First-principles data

Crystal & Space group & System & Functional & Remark & Result & observed \\
\hline
trigonal Co3Cu3Ni4 & P3m1 & +2% biaxial strain parallel to (0001) & r2SCAN meta-GGA & - & lattice constant a 2.525 Å; lattice constant c 20.18 Å; density 8.979 g/cm³; mean distance to the nearest neighbour 2.468 Å; shortest distance from Ni to its first shell of neighbours 2.447 Å; longest distance from Ni to its first shell of neighbours 2.526 Å & - \\
orthorhombic Al3Mo12Ni & Pmmm & - & DFT (PBE) & - & formation energy -0.16 eV/atom & - \\
Mn3AuZn2 & Cmmm & -1.6% uniaxial strain along [001] & DFT (PBEsol) & - & lattice constant a 3.878 Å; lattice constant b 11.67 Å; lattice constant c 3.670 Å; density 9.850 g/cm³; mean distance to the nearest neighbour 2.641 Å; shortest distance from Au to its first shell of neighbours 2.670 Å & - \\
hexagonal C3GaMn2Ti2 & P63/mmc & - & DFT (PBE) & - & largest spin moment on one atom 1.790 μB & - \\
trigonal Re7Ta3 & P3m1 & - & DFT (PBEsol) & - & theoretical band gap 0.00 eV & - \\
trigonal O9Ta2Zn4 & P-3c1 & -1.5% biaxial strain parallel to (0001) & PET-MAD-S 1.6 (machine-learned potential) & - & volume 10.7 Å³/atom & - \\
tetragonal Cd2OS & P4/mmm & biaxially strained by +1% in the (110) plane, cell otherwise fixed & DFT (PBE) & - & energy relative to the unstrained cell 2.186 meV/atom; mean in-plane stress, positive in tension 1.940 GPa & - \\
trigonal AsBiGaIn & P3m1 & - & DFT (PBE) & - & formation energy -0.02 eV/atom & - \\
tetragonal ordered ZnS0.6Se0.4 & I-4m2 & - & DFT (PBEsol) & - & formation energy -0.76 eV/atom & - \\
monoclinic Ag8CsLuSb4 & C2/m & - & PET-OMAD-S (machine-learned potential) & - & formation energy -0.11 eV/atom & - \\
trigonal ordered ZnS0.5Se0.5 & P3m1 & -1.2% biaxial strain parallel to (0001) & r2SCAN meta-GGA & - & strain normal to the (0001) plane 0.708 % & - \\
TiMoSTe3 & P3m1 & - & rev-vdW-DF2 & - & formation energy -0.61 eV/atom & - \\
Ta3FeS6 & P6322 & no spin & DFT (PBE) & - & lattice constant a 5.735 Å; lattice constant c 11.64 Å; density 7.923 g/cm³; mean distance to the nearest neighbour 2.358 Å & Ta3FeS6 (ordered 2s-NbS2 superstructure, P6322): a = 5.739, c = 12.289 Å (X-ray powder diffraction) \\
monoclinic Cd2PbS3 & Cc & uniaxial strain ∥ [010]: -3.6% & HSE06@PBE & - & theoretical band gap 2.45 eV & - \\
orthorhombic CoFeMnNi & Amm2 & - & DFT (PBE) & doubtful & density of states within about 0.2 eV of the Fermi level 0.938 states/eV per atom & - \\
trigonal Co2Ge6Ni & P-3m1 & - & DFT (PBE) & - & density of states within about 0.2 eV of the Fermi level 0.359 states/eV per atom & - \\
Mg6ZnS7 & R-3m & - & DFT (PBE) & - & hole mass (harmonic mean over directions) 0.966 m_e & - \\
monoclinic ordered Ge0.5Si2.5N4 & Pm & -1% biaxial strain parallel to (001) & r2SCAN meta-GGA & - & lattice constant a 7.586 Å; lattice constant b 2.905 Å; lattice constant c 7.707 Å; density 3.648 g/cm³; mean distance to the nearest neighbour 1.731 Å; shortest distance from N to its first shell of neighbours 1.711 Å & - \\
orthorhombic CoFe & Amm2 & uniaxial strain ∥ [001]: -1.5% & DFT (PBE) & - & volume 11.3 Å³/atom & unstrained CoFe (Pm-3m): volume = 11.66 Å³/atom (diffraction) \\
triclinic CuMnO2 & P-1 & external pressure of 3 GPa & DFT (PBE) & - & electron effective mass 0.88 m_e & - \\
B2 CdSc & - & - & DFT (PBE) & - & bulk modulus 68 GPa & - \\
In3AlN4 & Pm & -2% uniaxial strain along [100] & r2SCAN meta-GGA & - & longest distance from In to its first shell of neighbours 2.227 Å; mean transverse strain 0.542 % & - \\
1T-Se2Sn & - & - & PBE+D3(BJ) & - & lattice constant a 3.834 Å; lattice constant c 6.002 Å; density 6.012 g/cm³; mean distance to the nearest neighbour 2.727 Å & a = 3.811, c = 6.137 Å (powder X-ray diffraction), density = 6.01 g/cm³ (trigonal) \\
cubic Cr3GaO & Pm-3m & external pressure of 5 GPa & vdW-DF-cx & - & volume 10.8 Å³/atom & - \\
GeSi13 & R3m & +1.2% biaxial strain in the (0001) plane & PET-OMat-S (machine-learned potential) & - & energy relative to the unstrained cell 3.737 meV/atom; mean in-plane stress, positive in tension 2.394 GPa & - \\
Mg2CdZnTe4 & P3m1 & - & DFT (PBEsol) & - & elastic Debye temperature 177.5 K & - \\
monoclinic ordered Ga0.5Al0.5N & Cm & uniaxial strain ∥ [010]: +1% & MACE-MPA-0+D3(BJ) (machine-learned potential) & - & energy relative to the unstrained cell 0.985 meV/atom; uniaxial stress, positive in tension 2.815 GPa & - \\
tetragonal AlGa2P2Sb & I-4m2 & - & SCAN & - & electron effective mass 0.10 m_e & - \\
CdHgZnTe3 & Cm & - & r2SCAN meta-GGA & - & density 6.394 g/cm³; mean distance to the nearest neighbour 2.713 Å; lattice constant a 15.03 Å; lattice constant b 4.523 Å; lattice constant c 6.432 Å; β of the conventional cell 115.3 ° & - \\
monoclinic Mn11O16Zn & C2 & - & PBE+U & - & volume 11.7 Å³/atom & - \\
orthorhombic Co2Fe5 & Fmmm & -1.2% biaxial strain parallel to (001) & PET-OMat-S (machine-learned potential) & - & volume 11.2 Å³/atom & - \\
monoclinic LaO3Y & P21/m & - & DFT (PBEsol) & - & lattice constant a 5.858 Å; lattice constant b 3.757 Å; lattice constant c 6.618 Å; density 6.290 g/cm³; mean distance to the nearest neighbour 2.273 Å; β of the conventional cell 90.67 ° & - \\